Calculated properties

Crystal	Space group	System	Functional	Remark	Result	observed
Hf₃SiO₈	Immm	-	GW (G₀W₀@PBE)	-	calculated VBM–CBM gap 4.36 eV	-
cinnabar-phase HgSe	-	-	PET-OMAD-S (machine-learned potential)	-	volume 22.9 A^3/atom	HgSe (F-43m): volume 27.98 Å³/atom (diffraction)
SrCaS2	P4/mmm	-	PBEsol+D3	-	elastic modulus C13 18.42 GPa; elastic modulus C33 137.2 GPa; elastic modulus C44 28.56 GPa; Poisson's ratio from the Hill-averaged bulk and shear moduli 0.229; longitudinal sound velocity vl (polycrystalline) 5.776 km/s; transverse sound velocity vt of the polycrystalline aggregate 3.424 km/s	-
HgNaSb	P6₃/mmc	-	DFT-PBE	-	ΔEf -0.22 eV per atom	-
TiZrPb₂O₆	P4mm	+1.5% [100] uniaxial strain, lateral dimensions fixed	DFT-PBEsol	-	strain energy Es 1.914 meV atom⁻¹; uniaxial tensile stress (negative in compression) 3.347 GPa	-
siderite (FeCO3)	R-3c	+3% uniaxial strain along [1-100], other dimensions held	DFT-PBEsol	-	total magnetic moment per atom 0.80 Bohr magnetons per atom	-
Au₂CsCl₃	Cmcm	-	PET-MAD-S 1.6 (machine-learned potential)	-	volume 29.8 A^3/atom	-
CoKF₃	P4/mmm	at 3 GPa	DFT-PBEsol	-	DOS within ~0.4 eV of EF 0.678 states/eV per atom; largest single-site spin moment (m_max) 2.576 μ_B	CoKF3 (P4/mmm) at ambient pressure: ordered moment 3.33 μB (powder, for Co, neutron diffraction)
gamma-CuI	F-43m	at 4 GPa	GW (G₀W₀@PBE)	-	calculated lowest direct bandgap 1.929 eV	CuI (F-43m) at ambient pressure: band gap 2.95 eV
AlIn₃Sc₂N₆	Pm	under uniaxial strain of +1% in the [100] direction	DFT-HSE06	-	calculated VBM–CBM gap 2.80 eV	-
HfSiO₄	P3̄m1	-	PBE0	-	calculated lowest direct bandgap 6.001 eV	-
SnAu₅	R32	ε_biax = +1.6% in the (101̄0) plane, all other strains zero	DFT-r2SCAN	doubtful	strain energy Es 7.568 meV atom⁻¹	-